Calculated properties

r2SCAN run on indium tellurate (space group P321, no. 150) (remark: without LO-TO splitting) finished: maximum zone-center phonon frequency (no LO-TO splitting) = 769 cm-1
PBEsol run on ScRu3Al2 (space group P-3m1, no. 164) finished: mean atomic volume = 14 Å³ per atom
r2SCAN run on Hg2PbSiP4 (space group I-4, no. 82) finished: bulk modulus B0 = 68 GPa
HSE06 run on calciotantite (CaTa4O11) finished: computed electronic band gap = 5.2 eV [experiment: band gap 4.5 eV (optical transmission)]
r²SCAN+rVV10 run on tantalum diantimonide (space group C2/m, no. 12) finished: mean atomic volume = 23 Å³ per atom
PBEsol run on aluminum diboride (space group P6/mmm, no. 191) finished: electrical resistivity due to phonon scattering at room temperature along the least resistive direction = 3.29 micro-ohm cm, resistivity anisotropy ρ_max/ρ_min = 1.16, phonon-limited electrical resistivity at 77 K from the Ziman formula = 0.10 micro-ohm cm, relative temperature coefficient of the electron-phonon resistivity, d(ln ρ)/dT, at room temperature = 0.553 % per K, Drude scattering time τ at room temperature = 16.5 fs, ħω_p (PBEsol) = 9.06 eV
r2SCAN run on chalcopyrite AgInS2 (space group I-42d) finished: mean atomic volume = 25 Å³ per atom [experiment: volume 24.16 Å³/atom (diffraction)]
r2SCAN run on Cu2InGaO4 (space group P-3m1) finished: formation energy from the elements = -1.4 eV/atom
anisotropic Eliashberg theory in r²SCAN run on YIn7 (space group Fm-3m, no. 225) finished: anisotropic Eliashberg Tc (r2SCAN, with any spin-orbit correction) = 3.1 K
r²SCAN+D4 run on Sb4Se3 (space group Pnma, no. 62) finished: volumetric mass density = 5.12 g/cm^3, energy relative to competing phases = 79 meV atom⁻¹
r2SCAN run on TiMnGa2 (space group P4/mmm, no. 123) finished: G = 73 GPa, Young's modulus = 178 GPa
r²SCAN+rVV10 run on Mg2AsN3 (space group Cmc21, no. 36) finished: phononic thermal conductivity κph parallel to the crystallographic a axis at room temperature from the BTE at the r2SCAN level = 40.21 W/m-K, κph(300 K) parallel to b from the Peierls–Boltzmann equation at the r²SCAN level = 43.26 W/m-K, c-axis κ_lat at room temperature from first-principles Boltzmann transport (r²SCAN) = 51.29 W/m-K, cutoff MFP giving half of the total lattice thermal conductivity at room temperature by the BTE with the r2SCAN meta-GGA = 140.8 nm, Tr(κL)/3 of the isotopically pure material at room temperature (BTE, r2SCAN functional) = 46.22 W/m-K, four-phonon contribution to the total scattering rate of heat-carrying phonons at room temperature (BTE, r2SCAN) = 2.5 %